Computed values

DFT-PBEsol gives ZrCs2PAs in Immm (remark: doubtful: it relaxed to a cell whose proportions differ from the given one's by over 8%) a calculated band gap Eg of 0.00 eV.
DFT-PBE predicts that Sn2Ba2Se3Te3 in Cm has a calculated band gap Eg of 0.00 eV.
HSE06@PBE gives InSbCl3I3 in P3 (same cell size and shape as BiSbCl3I3) a calculated band gap Eg of 2.90 eV.
DFT-PBE gives the tantalum niobium oxide TaNbO5 in Pmm2 a calculated band gap Eg of 1.94 eV.
DFT (r2SCAN) predicts that the yttrium scandium gallium nitride YScGa4N6 in Cm has a calculated band gap Eg of 3.03 eV.
rev-vdW-DF2 predicts that CdZnO2 in P4/nmm (on the lattice of SnZnO2) has a calculated band gap Eg of 0.00 eV.
r2SCAN+rVV10 predicts that alpha-stannous selenide in Pnma has a calculated band gap Eg of 0.86 eV. Experimentally, it has a band gap of 0.88 eV (polycrystal, 95% dense, UV-Vis-NIR reflectance).
DFT-PBEsol gives Sb2PCl in P3m1 a calculated band gap Eg of 0.00 eV.
HSE06@PBE predicts that GaBP2 in P3m1 has a calculated band gap Eg of 1.01 eV.
DFT (r2SCAN) predicts that the magnesium titanium hydride MgTiH3 in Cmcm has a calculated band gap Eg of 0.00 eV.
PW91 gives In8SeSTe6 in Cmm2 (remark: doubtful: the gap is so narrow that the bands may be crossed or inverted) a calculated band gap Eg of 0.02 eV.
WC predicts that GeSi5 in Imm2 (+3% strain applied along the [001] axis) has a calculated band gap Eg of 0.28 eV.